DFT results

Hf2MoO6 (P-1) was studied in r2SCAN+rVV10, where its bulk modulus equals 247 GPa. Sr₃Au₄Ge₄ (Immm) was studied in r2SCAN, where its bulk modulus equals 68 GPa. Ca16SnV15O48 (P-1) was studied in r2SCAN+U, where its bulk modulus equals 187 GPa. Ba₂CuScO₄ (P4/mmm) was studied in r2SCAN+U+rVV10, where its bulk modulus equals 100 GPa. Fe₇Ge₃ (C2/m) was studied in r2SCAN, where its bulk modulus equals 142 GPa. Within r2SCAN, Ti2WO6 (P42/mnm) is found to have a bulk modulus of 248 GPa. Within r2SCAN, Zr₂GaN (P6₃/mmc) is found to have a bulk modulus of 156 GPa. TiGeTe₄ (P2/m) was studied in r2SCAN+rVV10, where its bulk modulus equals 33 GPa. Within r2SCAN+rVV10, brannerite-type ZnV₂O₆ is found to have a bulk modulus of 103 GPa. In the lab, it shows a bulk modulus of 129 GPa (monoclinic ambient phase, 300 K, high-pressure synchrotron powder XRD). Bi₅Os₂O₁₂ (C2/m) was studied in r2SCAN, where its bulk modulus equals 101 GPa. Li₃FeO₃ (Pnma) was studied in r2SCAN+U, where its bulk modulus equals 81 GPa. Th₃Pt₄Zn₄ (Immm) was studied in r2SCAN+rVV10, where its bulk modulus equals 135 GPa. Ni2Ir (Cmcm) was studied in r2SCAN, where its bulk modulus equals 239 GPa. 1T-PtSe₂ (P3̄m1) was studied in r2SCAN+D4, where its bulk modulus equals 42 GPa. YZnSn₂ (P4/nmm) was studied in r2SCAN+rVV10, where its bulk modulus equals 70 GPa. PrAgGe (P6₃mc) was studied in r2SCAN, where its bulk modulus equals 79 GPa. Within r2SCAN+U, grattarolaite (Fe₃O₃(PO₄)) is found to have a bulk modulus of 155 GPa. Within r2SCAN+rVV10, Rb₂Ag₂ZrSe₄ (C222) is found to have a bulk modulus of 26 GPa. Within r2SCAN, Fe₇Ni (Im3̄m) is found to have a bulk modulus of 193 GPa. Within r2SCAN, Ga₂VO₄ (Imma) is found to have a bulk modulus of 198 GPa. Within r2SCAN, Mg₂₃Al₃₀ (R3̄) is found to have a bulk modulus of 62 GPa. Within r2SCAN+rVV10, Mg₆Se₅S (C2/m) is found to have a bulk modulus of 70 GPa. Within r2SCAN+U, Ca₂VO₃ (P3̄m1) is found to have a bulk modulus of 137 GPa. α-AlO(OH) was studied in r2SCAN+rVV10, where its bulk modulus equals 160 GPa. In experiments on it, the bulk modulus is 145.3 GPa (ultrasonics by Haussühl).